Simulation summary

Formula  Symmetry  System  experiment  Method  Remark  Result
PdSiS3  C2/m  -0.75% uniaxial strain along [010]  -  rVV10  -  frequency of the lowest Γ-point optical mode (negative values denote imaginary frequencies) 52.86 cm^-1
ZrCdGa2  P4/mmm, #123  -  -  BEEF-vdW  -  frequency of the lowest Γ-point optical mode (negative values denote imaginary frequencies) 110.0 cm^-1
Ba4Zn  I4/m, #87  -  -  HSE06  -  frequency of the lowest Γ-point optical mode (negative values denote imaginary frequencies) 41.25 cm^-1
ScPb2TaO6  Amm2, #38  -  -  PET-OMAD-S (machine-learned potential)  -  frequency of the lowest Γ-point optical mode (negative values denote imaginary frequencies) 40.76 cm^-1
VFeCoSi  F-43m  -  -  SevenNet-l3i5 (machine-learned potential)  -  frequency of the lowest Γ-point optical mode (negative values denote imaginary frequencies) 146.3 cm^-1
In3SbSe2  I4/mmm, #139  -  -  HSE06  -  frequency of the lowest Γ-point optical mode (negative values denote imaginary frequencies) 14.59 cm^-1
CoIr3Sb4Se4  R3, #146  -  -  r²SCAN  -  frequency of the lowest Γ-point optical mode (negative values denote imaginary frequencies) 101.0 cm^-1
WN2  Fd-3m  +2.4% biaxial strain in the (001) plane  -  r²SCAN  -  frequency of the lowest Γ-point optical mode (negative values denote imaginary frequencies) 95.27 cm^-1; Tr(κL)/3 at 300 K 6.408 W/mK; lattice contribution to the thermal conductivity normal to the c axis at 300 K 6.745 W/mK; κL,c(300 K) 5.735 W/mK; average lattice thermal conductivity of the isotopically pure crystal at 300 K 6.420 W/mK
ordered Mg0.5Hg0.25Zn0.25Te  Pmm2, #25  constrained to the Cd2HgZnTe4 lattice  -  HSE06  -  frequency of the lowest Γ-point optical mode (negative values denote imaginary frequencies) 29.84 cm^-1
LiY2O3H  Immm, #71  -  -  GGA-PBEsol  -  frequency of the lowest Γ-point optical mode (negative values denote imaginary frequencies) 118.7 cm^-1
InCu3O2  P2, #3  -  -  MACE-MPA-0+D3(BJ) (machine-learned potential)  doubtful: it relaxed to a cell whose proportions differ from the given one's by over 8%  frequency of the lowest Γ-point optical mode (negative values denote imaginary frequencies) 20.31 cm^-1
LaAlSeS  Pm  +0.8% biaxial strain in the (001) plane  -  PET-OMAD-S (machine-learned potential)  -  frequency of the lowest Γ-point optical mode (negative values denote imaginary frequencies) 90.50 cm^-1
ScY2AlN4  R-3m  -  -  GGA-PBEsol  -  frequency of the lowest Γ-point optical mode (negative values denote imaginary frequencies) 104.0 cm^-1
La3AuS6  P-1, #2  -3.6% equibiaxial strain in (001)  -  GGA-PBEsol  -  frequency of the lowest Γ-point optical mode (negative values denote imaginary frequencies) 31.74 cm^-1
Ti2CuAl  Pmmm, #47  -  -  GGA-PBEsol  -  frequency of the lowest Γ-point optical mode (negative values denote imaginary frequencies) 157.7 cm^-1; electron-phonon mass enhancement parameter λ 0.481; electron mean free path at 300 K 3.852 nm
hexagonal cadmium sulphide  -  +2% [0001] uniaxial strain  unstrained CdS (P63mc): thermal conductivity 16 W/(m K) (300 K); unstrained CdS (greenockite, P63mc): thermal conductivity 14 W/(m K) (in the basal plane), thermal conductivity 16 W/(m K) (along c)  r²SCAN  -  frequency of the lowest Γ-point optical mode (negative values denote imaginary frequencies) 43.00 cm^-1; Tr(κL)/3 at 300 K 15.10 W/mK; lattice contribution to the thermal conductivity normal to the c axis at 300 K 14.51 W/mK; κL,c(300 K) 16.29 W/mK; average lattice thermal conductivity of the isotopically pure crystal at 300 K 15.86 W/mK